Calculated properties

Sn2Te3 (P-3m1, No. 164); LDA (remark: without LO-TO splitting); highest optical phonon frequency at Γ: 166 cm-1
Cd3BeSe4 (I-42m, No. 121); evGW@r²SCAN; calculated minimum direct band gap: 2.292 eV
BiAgO2 (P2_1/m, No. 11); mBEEF; total energy with respect to the C2/m structure: -17.81 meV per atom
AlScCO (P6_3mc, No. 186); r²SCAN; V/N: 11.6 Å³/atom; vs experiment: AlScCO (R-3m): volume = 11.55 Å³/atom (293 K, diffraction)
ordered Rb0.5K0.5O (C2/c, No. 15), under uniaxial strain of +0.75% in the [001] direction; HSE06 (remark: without LO-TO splitting); highest optical phonon frequency at Γ: 887 cm-1
ZnTi6Si (P-6m2, No. 187); PET-OMat-S (machine-learned potential); C11: 105.6 GPa; C12: 186.3 GPa; C13: 94.01 GPa; C33: 223.4 GPa; C44: 64.11 GPa
Mg2HgS2Se (R3m, No. 160); optB88-vdW; electron effective mass: 0.12 m₀
HfVInN (P-3m1); r²SCAN; bulk resistivity at room temperature: 45.2 uOhm cm
GaPt2Ti3 (P4/mmm, No. 123); PET-OMat-S (machine-learned potential); E_f: -0.76 eV/atom
K2TeBr3Cl3 (Cm, No. 8), in the unit cell of Rb2TeBr3Cl3; GGA-PBEsol; orientationally averaged electronic relative permittivity εr,∞: 3.640; mean long-wavelength refractive index: 1.908
1T-nickel ditelluride; r²SCAN+SOC; V/N: 23.5 Å³/atom; vs experiment: volume = 22.94 Å³/atom (diffraction)
V3S3SeTe2 (Cm); HSE06+D3(BJ); calculated electronic band gap: 0.46 eV
AuK2H5 (I4mm, No. 107); HISS; calculated electronic band gap: 2.83 eV
TeSO4 (Ima2, No. 46); GGA-PBEsol; electron effective mass: 0.58 m₀
LaBiO4 (C2/c); r²SCAN+D4 (remark: without LO-TO splitting); highest optical phonon frequency at Γ: 631 cm-1
Si3CO8 (C2, No. 5); SevenNet-0 (machine-learned potential); G_Hill: 24.45 GPa; Young's modulus (Voigt–Reuss–Hill average): 64.16 GPa; Poisson's ratio νH in the Hill approximation: 0.312; polycrystalline longitudinal sound velocity: 6.475 km/s; polycrystalline shear wave velocity: 3.386 km/s; Debye temperature from elastic constants: 461.9 K
MgHg4S4Se (R3m); HSE06; calculated minimum direct band gap: 0.763 eV
Al3Hf4 (P6/mmm, No. 191); GGA-PBEsol; phonon-limited in-plane resistivity ρab at room temperature: 31.73 uOhm cm; electronic mean free path at room temperature: 9.399 nm
RbAsTe2 (R3m, No. 160); TPSS; electron effective mass: 0.12 m₀
Bi6La3Sb2As (C2/m, No. 12); GGA-PBEsol; mass per unit volume: 9.640 g/cm^3; mean NN distance: 3.257 Å; lattice parameter a: 12.29 Å; cell parameter along the b axis: 6.651 Å; c-axis length: 8.416 Å; lattice parameter β (conventional cell): 95.28 degrees
GaHf2 (I4/mmm, No. 139), in the unit cell of Ti2Ga; r²SCAN; N(E) within ~0.2 eV of EF: 0.551 states/eV per atom; mean Fermi velocity ⟨vF⟩: 4.744 10⁵ m/s; free-carrier plasma energy averaged over all directions: 4.919 eV; unscreened plasma energy in the basal plane: 5.653 eV; intraband plasma energy for polarisation parallel to the c axis: 2.946 eV; ρ0λ averaged over transport directions: 12.20 10⁻¹⁶ Ω m²
monoclinic nickel tungsten oxide; GGA-PBEsol (remark: not the ground state; without LO-TO splitting); highest optical phonon frequency at Γ: 829 cm-1; vs experiment: highest zone-centre phonon = 891 cm⁻¹ (wolframite, monoclinic, powder, Raman)
gamma-Si3N4 (Fd-3m), +2.4% uniaxial strain along [001], other dimensions held; M06; calculated electronic band gap: 5.51 eV; vs experiment: unstrained Si3N4 (γ, spinel, Fd-3m): band gap = 5.05 eV
InGa2AlAs4 (Pmm2); HSE06 (remark: without LO-TO splitting); highest optical phonon frequency at Γ: 375 cm-1
Zr3SrBa2O9 (P3m1, No. 156); GGA-PBEsol; mass per unit volume: 5.978 g/cm^3; mean NN distance: 2.238 Å; lattice parameter a: 5.890 Å; c-axis length: 7.212 Å; average of the 6 shortest interatomic distances from the Zr site: 2.082 Å
rocksalt calcium monotelluride (Fm-3m, No. 225); LDA; bulk modulus B0: 45 GPa; vs experiment: bulk modulus = 42 GPa (NaCl type, mean cation polyhedral modulus, equals crystal's by symmetry)
CaCsAt3 (P6_3/mmc, No. 194); HSE06; calculated minimum direct band gap: 3.578 eV
InZrHf2C (P4/mmm, No. 123); GGA-PBEsol; E_f: -0.56 eV/atom
KFr2Br3 (P-3m1, No. 164); GGA-PBEsol; maximum zone-centre vibrational frequency of the computational cell: 119.8 cm-1
MgZn2Al3 (Cmmm); PET-OMat-S (machine-learned potential); G_Hill: 19.65 GPa; Young's modulus (Voigt–Reuss–Hill average): 53.09 GPa; Poisson's ratio νH in the Hill approximation: 0.351; polycrystalline longitudinal sound velocity: 4.717 km/s; polycrystalline shear wave velocity: 2.259 km/s; Debye temperature from elastic constants: 294.3 K
NiPt4 (I4/m, No. 87); HSE06; magnetic moment per atom: 0.53 μ_B/atom
InLaSi2 (P-3m1, No. 164); r²SCAN (remark: without LO-TO splitting); highest optical phonon frequency at Γ: 308 cm-1